Simulation summary

formula & space group & case & theory & remark & result & expt. \\
\hline
tetragonal Sc$_2$Cu$_2$Sn & P4/mbm & - & PET-MAD-S 1.6 (machine-learned potential) & - & energy of formation -0.47 eV per atom & - \\
monoclinic C$_5$H$_4$O$_3$ & P2$_1$/c & under 6 GPa & r2SCAN+D3(BJ) & - & volume 7.8 Å³ per atom & C5H4O3 (P21/c) at ambient pressure: volume 9.97 Å³/atom (120 K, diffraction) \\
monoclinic LuAu$_4$ & C2/m & - & MS0 & - & computed band gap 0.00 eV & - \\
orthorhombic La$_2$AsBi & Imma & - & r2SCAN & - & computed band gap 0.00 eV & - \\
trigonal Ba$_2$NiAg$_3$Si$_2$ & P3m1 & under 6 GPa & r2SCAN & - & lattice constant a 4.298 Å; lattice constant c 10.93 Å; density 6.774 g/cm³; mean distance to the nearest neighbour 2.671 Å; shortest distance from Ag to its first shell of neighbours 2.547 Å; longest distance from Ag to its first shell of neighbours 2.753 Å & - \\
tetragonal PuNTe & P4/nmm & (001) plane strained biaxially by +2% & LDA & - & computed band gap 0.00 eV & - \\
rhombohedral Rb$_2$KAu$_3$Sb$_2$ & R$\bar{3}$m & - & MACE-MPA-0 (machine-learned potential) & without LO-TO splitting & top optical phonon 185 cm⁻¹ & - \\
monoclinic Cu$_2$GaAlSe$_4$ & C2 & - & r2SCAN & - & density 5.158 g/cm³; mean distance to the nearest neighbour 2.410 Å & - \\
Mg2Pt4B & Cmmm & -2% biaxial strain in the (001) plane & HSE06 & - & computed band gap 0.00 eV & - \\
orthorhombic Ti$_3$VSiC$_2$ & Cmcm & - & r2SCAN & - & energy of formation -0.87 eV per atom & - \\
trigonal SrCuO$_6$I & P$\bar{3}$1c & - & LDA & doubtful: it includes the strain energy of another functional's geometry & energy of formation -1.19 eV per atom & - \\
tetragonal Hf$_2$FeAl & P4/mmm & parallel (FM) spin order & PBEsol & - & spin polarisation near the Fermi level 33.85 %; largest spin moment on one atom 1.156 μB & - \\